We ran HSE06 on Ca3 Cl3 P1 in Pm, monoclinic (on the lattice of Cd3PCl3) and found that its calculated lowest direct bandgap is 2.683 eV.
When powellite (calcium molybdate) (+1% biaxial strain in the (110) plane, other dimensions held) is calculated with mBJ, the calculated lowest direct bandgap is 4.322 eV. When unstrained CaMoO4 (tetragonal scheelite, I41/a) is measured, the band gap is 4.5 eV (single crystal, optical absorption).
We ran rVV10 on Ge1 O6 Si1 Sn2 in R3, rhombohedral and found that its calculated lowest direct bandgap is 2.890 eV.
We ran DD-RSH-CAM on ZnO in F-43m and found that its calculated lowest direct bandgap is 3.760 eV. Experimentally, it has a band gap of 3.27 eV (zinc blende).